Calculated properties

1. rutile iridium(IV) oxide: DFT-LDA volume 10.3 Å³/atom; vs lab value: volume 10.68 Å³/atom (diffraction)
2. FePtPdNi (Pmm2, #25), under biaxial strain of +3.6% in the (001) plane: MACE-MPA-0 (machine-learned potential) volume 14.1 Å³/atom
3. ScNbSi2 (Pmn21): DFT (PBE) volume 16.6 Å³/atom
4. cubic LaAlO3 (Pm-3m): DFT-LDA volume 10.5 Å³/atom; vs lab value: volume 11.08 Å³/atom (diffraction)
5. Pb3HfZr2O9 (P3m1, #156): DFT (PBEsol) volume 14.4 Å³/atom
6. Mn5Fe5B4Si2 (Cm, #8): DFT (PBEsol) volume 9.5 Å³/atom
7. VCo2Pb (Fm-3m, #225): PET-OMat-S (machine-learned potential) volume 14.4 Å³/atom
8. CuIn2O4 (Fd-3m, #227): MACE-MPA-0 (machine-learned potential) volume 13.2 Å³/atom; vs lab value: CuIn2O4 (I4/mmm): volume 13.51 Å³/atom (diffraction)
9. Mg2SnSe2Te (P3m1, #156), at 1.5 GPa: PET-MAD-S 1.6 (machine-learned potential) volume 24.0 Å³/atom
10. PbHgSeTe (P3m1): DFT (PBEsol) volume 35.8 Å³/atom
11. BeCd4Zn3Te8 (Pm, #6), under biaxial strain of +2% in the (100) plane: PET-MAD-S 1.6 (machine-learned potential) volume 31.6 Å³/atom
12. γ-zirconium monohydride, at 6 GPa: DFT-LDA volume 11.9 Å³/atom; vs lab value: ZrH (P42/mmc) at ambient pressure: volume 13.01 Å³/atom (diffraction)